Calculated properties

Task: estimate the GGA-PBEsol result for AgMgSr2 (space group R3m, #160).
Answer: average volume per atom 37.1 Å³ per atom

Task: estimate the GFN1-xTB (tight binding) result for Al3InPAs3 (space group Pmm2, #25).
Answer: average volume per atom 22.8 Å³ per atom

Q: What does HSE give for HfSr2O4 (space group Pbam, #55)?
A: The average volume per atom is 14.8 Å³ per atom.

Q: What does HSE give for Al6AsP2Sb3 (space group C2/m, #12)?
A: The average volume per atom is 19.8 Å³ per atom.

Q: What does PET-OMAD-S (machine-learned potential) give for coesite (SiO2) (space group C2/c) (+2.4% biaxial strain in the (100) plane)?
A: The average volume per atom is 12.0 Å³ per atom.
Experiment gives unstrained SiO2 (C2/c) a volume of 11.39 Å³/atom (diffraction).

Task: estimate the BEEF-vdW result for Ni4CoMn (space group Pmm2, #25).
Answer: average volume per atom 11.5 Å³ per atom

Task: estimate the PET-OMAD-S (machine-learned potential) result for BaAgAl3 (space group I4mm).
Answer: average volume per atom 22.7 Å³ per atom

Q: What does LDA give for C5H3ClN2O2 (space group P1, #1)?
A: The average volume per atom is 10.2 Å³ per atom.
As measured, it has a volume of 11.50 Å³/atom (100 K, diffraction).

Task: estimate the PET-OMAD-S (machine-learned potential) result for Bi2Ir (space group Fm-3m).
Answer: average volume per atom 24.6 Å³ per atom

Q: What does r2SCAN+SOC give for Ba2HfTiRh2P4 (space group C222)?
A: The average volume per atom is 21.5 Å³ per atom.

Q: What does PBEsol+D3 give for LiCsTeCl6 (space group P312, #149)?
A: The average volume per atom is 31.2 Å³ per atom.

Q: What does r2SCAN+rVV10 give for YK2O6I (space group Fm-3m, #225) (+2% (001) biaxial strain)?
A: The average volume per atom is 14.2 Å³ per atom.

Task: estimate the PET-OMAD-S (machine-learned potential) result for NaBaP (space group P-62m).
Answer: average volume per atom 27.7 Å³ per atom
Experiment gives it a volume of 28.37 Å³/atom (diffraction).

Q: What does BEEF-vdW give for Hf2GeN4 (space group I-42d) (+1.2% uniaxial strain along [001])?
A: The average volume per atom is 13.1 Å³ per atom.

Task: estimate the HSE result for CuSrBaO2Se (space group I4/mmm, #139).
Answer: average volume per atom 19.0 Å³ per atom

Q: What does PET-OMat-S+D3(BJ) (machine-learned potential) give for Bi4Te4I3Cl (space group Cm, #8)?
A: The average volume per atom is 36.4 Å³ per atom.